First-principles data

[DFT-LDA] WReS₂Se₂ [P-6m2, hexagonal]: N(E) within ~0.2 eV of EF = 0.518 states/eV per atom, highest spin moment of any atom = 0.000 μB
[r2SCAN meta-GGA] Ir₂Si [P6₃/mmc, hexagonal], at 20 GPa: lowest optical phonon frequency at Γ (imaginary shown as negative) = -127.2 cm⁻¹
[PET-OMat-S (machine-learned potential)] MoCrSi2 [P21]: V/N = 13.4 Å³/atom
[DFT (PBE)] monoclinic HfO2 [P21/c], +3% biaxial strain in the (100) plane: effective mass of electrons = 1.19 m0
[rigid-ion Morse (force field)] BaSrTi2O6 [Amm2], +3% biaxial strain in the (001) plane, other dimensions held (remark: doubtful): E_strain = 23.08 meV atom⁻¹, mean in-plane stress σ∥ (positive = tensile) = 9.129 GPa
[RPBE] SnS [F-43m]: formation enthalpy = -0.21 eV atom⁻¹; vs experiment: SnS (Pnma): formation enthalpy -0.5182 eV/atom (298 K)
[DFT (PBEsol)] 21R-SiC, -0.75% uniaxial strain along [0001]: V/N = 10.3 Å³/atom; vs experiment: unstrained SiC (P3m1): volume 10.33 Å³/atom (diffraction)
[DFT-LDA] Ni2Al [P-3m1], +4.5% uniaxial strain along [11-20], other dimensions held: N(E) within ~0.2 eV of EF = 0.585 states/eV per atom, E_strain = 22.30 meV atom⁻¹, stress along the uniaxial loading direction (positive for tension) = 13.88 GPa
[DFT-LDA] Au₂In [I4/mmm, tetragonal]: N(E) within ~0.2 eV of EF = 0.334 states/eV per atom
[PBE+D3(BJ)] AgCuAs2S2 [Pmn21]: V/N = 21.1 Å³/atom
[DFT-LDA] PbSnCTe [R3m, rhombohedral]: V/N = 28.4 Å³/atom
[DFT (PBE)] ordered PbHf₀.₅Zr₀.₅O₃ [P4/mmm, tetragonal]: mass per unit volume = 8.933 g/cm3, average nearest-neighbour interatomic distance = 2.252 Å, unit-cell edge length a = 5.897 Å, lattice parameter c = 4.169 Å, ⟨d⟩ from the Zr site to its 6 NNs = 2.092 Å